With MACE-MPA-0 (machine-learned potential), we obtain for CoMnO6Sr2 [No. 123] (ε_biax = -0.8% in the (100) plane) a volume of 12 Å³/atom.
With r2SCAN, we obtain for InAlN2 [P3m1] a volume of 13 Å³/atom.
With PET-OMAD-S (machine-learned potential), we obtain for AlInN10Sc8 [No. 166] a volume of 11 Å³/atom.
Calculations on rock-salt silver fluoride [No. 225] with PBE+rVV10L yield a volume of 15 Å³/atom. Experiment gives it a volume of 14.89 Å³/atom (diffraction).
With PET-MAD-S 1.6 (machine-learned potential), we obtain for SnSe2O6 [Pa-3] (-1.5% uniaxial strain along [001]) a volume of 15 Å³/atom.
With LDA, we obtain for Li4NaRb3S4 [No. 215] a volume of 25 Å³/atom.
Calculations on Ba3Nb2O9Sr [No. 164] (+2% [0001] uniaxial strain) with PBEsol yield a volume of 16 Å³/atom. In experiments on unstrained Ba3Nb2O9Sr (P63/mmc), the volume is 16.33 Å³/atom (diffraction).
Calculations on RhY2Zn [No. 123] (ε_biax = -1.5% in the (001) plane) with WC yield a volume of 20 Å³/atom.
With PET-OMat-S (machine-learned potential), we obtain for Mg2ZnO3 [P3m1] (-0.8% biaxial strain in the (0001) plane) a volume of 12 Å³/atom.
Calculations on Ga2S2Te [No. 109] (under 1 GPa pressure) with revPBE yield a volume of 27 Å³/atom.
With PET-MAD-S 1.6+D3(BJ) (machine-learned potential), we obtain for NbP2Ta [No. 44] a volume of 16 Å³/atom.
With PBE, we obtain for AgAlCo [No. 107] a volume of 14 Å³/atom.